## Sc4GeTe4 (C2/m, no. 12)
r2SCAN0 results
calculated energy gap: 0.7 eV

## Sr2La2O5 (strontium lanthanum oxide) (Cmcm, no. 63)
r²SCAN results
enthalpy of formation: -3.3 eV atom⁻¹

## YZr2N3 (yttrium zirconium nitride) (P-3m1, no. 164)
r²SCAN results
theoretical density: 6.79 g/cm³
energy relative to competing phases: 10 meV atom⁻¹
crystal binding energy relative to isolated atoms: 6.94 eV atom⁻¹
D(E_F): 0.26 per eV per atom

## K4CdP2 (potassium cadmium phosphide) (R-3m, no. 166)
PBEsol results
remark: with PBEsol standing in
largest ¹¹³Cd chemical shielding span (Ω = σ_33 − σ_11): 3263 ppm

## GaAl2P3 (gallium aluminum phosphide) (Imm2, no. 44), temperature: 300, grain: 20, mass of: Ga, mass: 114.8
Boltzmann equation in the hybrid HSE06, with Ga's mass set to 114.8 results
direction-averaged lattice thermal conductivity κ_lat at room temperature from the HSE06 phonon BTE with one element's atomic mass altered: 41.01 W/(m·K)
maximum directional κ_lat at room temperature from the phonon BTE with HSE06 force constants and an artificial mass for one element: 50.32 W/(m·K)
HSE06 Boltzmann-transport lattice thermal conductivity κ_l along the poorest-conducting direction at room temperature after mass substitution on one element: 36.08 W/(m·K)
lattice thermal conductivity anisotropy ratio κ_max/κ_min at room temperature (BTE, HSE06, one element's mass changed): 1.39
average isotopically pure lattice thermal conductivity at room temperature (BTE, HSE06, atomic mass of one element changed): 42.19 W/(m·K)
average fractional linewidth Γ/ω at room temperature from the HSE06 phonon BTE with a fictitious mass for one atomic species: 0.46 %

## CaAl2P2 (calcium aluminum phosphide) (P6_3/mmc, no. 194)
HSE06 results
calculated lowest direct bandgap: 2.47 eV

## NdMo6Te8 (neodymium molybdenum telluride) (R-3, no. 148), compare: mixture
RPBE against the same mixture results
E_RPBE(compound) − E_RPBE(competing-phase mixture): 65 meV atom⁻¹

## KTaO3 (Pm-3m), temperature: 300
Boltzmann equation in PET-MAD, on a structure that the potential relaxed and DFT didn't results
direction-averaged lattice thermal conductivity at room temperature from the phonon BTE with a machine-learning interatomic potential: 5.47 W/(m·K)
lattice thermal conductivity along the most conductive direction at room temperature from the Boltzmann transport equation with a machine-learned potential: 5.47 W/(m·K)
lowest directional lattice thermal conductivity at room temperature from the Boltzmann transport equation with a machine-learning interatomic potential: 5.47 W/(m·K)
κ_L anisotropy (max/min) at room temperature from the phonon BTE with an ML potential: 1.00
directionally averaged lattice thermal conductivity κ_L of the isotopically pure crystal at room temperature from the phonon BTE with an ML potential: 5.48 W/(m·K)
average phonon linewidth as a percentage of frequency at room temperature from a BTE calculation with a machine learning potential (MLP): 6.42 %
experimental value: thermal conductivity = 13.1 W/(m K) (300 K)